Tl2Zn2Mo3O12 (P213, #198) by HSE06 -> theoretical direct band gap 5.16 eV, theoretical band gap in the presence of spin-orbit coupling 4.88 eV
Cs2WS4(001) slab (Pnma, #62), against: water by HSE06, as a correction to r2SCAN+rVV10 -> E_vac − E_VBM (HSE06) 5.52 eV, electron affinity (EA) from the HSE06 hybrid functional 2.50 eV
RbTaNb2O8(010) slab (Cmcm, #63), atoms: as cut by r2SCAN+rVV10 -> depth of the valence band maximum below the vacuum level in semilocal DFT 4.30 eV, electron affinity χ from a semilocal functional 1.13 eV
BiIn2Te3 (P-3m1, #164) by r2SCAN+rVV10 -> formation energy per atom -0.31 eV per atom
Zr2O3(001) slab (P-4m2, #115) by r²SCAN -> vacuum work function 3.23 eV
CsRb (Pmma) by r²SCAN -> ρ 1.68 g cm⁻³, E_compound − E_competing phases -4 meV/atom, cohesive energy Ec 0.73 eV per atom, D(EF) 0.74 per eV per atom
Cs7Pt4AuBr8Cl16 (Cmm2) by HSEsol -> theoretical VBM–CBM gap 1.89 eV
PtSn4(10-11) slab (P3121, #152) by r²SCAN -> vacuum work function 4.28 eV [measured: PtSn4 (orthorhombic PtSn4, Ccce): work function 4.7 eV (film, (010) face, photoemission secondary electron cut-off)]
SnO (Cmcm) by optB86b-vdW -> ρ 5.24 g cm⁻³, E_compound − E_competing phases 61 meV/atom [measured: SnO (tetragonal, P4/nmm): density 6.45 g/cm³ (298 K)]
InAsS4(001) slab (I-4, #82) by HSE06, as a correction to r2SCAN+rVV10 -> HSE06 ionization potential of the most stable surface 7.05 eV, electron affinity (EA) from the HSE06 hybrid functional 4.10 eV
MnFeGa2 (P4/mmm), (221) surface by r²SCAN -> vacuum work function 4.32 eV
Cs8Pb7HgBr24 (P-1), (01-1) surface by r2SCAN+rVV10 -> specific surface energy 0.23 J/m2
Mg7Nb2O6N3 (P-3m1) by r²SCAN -> theoretical VBM–CBM gap 0.00 eV
Y5N4F2 (P-3m1) by r2SCAN+rVV10 -> magnetization M 0.00 μB per atom
Mg2Ru (P-62m, #189) by r²SCAN -> magnetization M 0.00 μB per atom
Li4MoO5 (P-1, #2) by r²SCAN -> magnetization M 0.00 μB per atom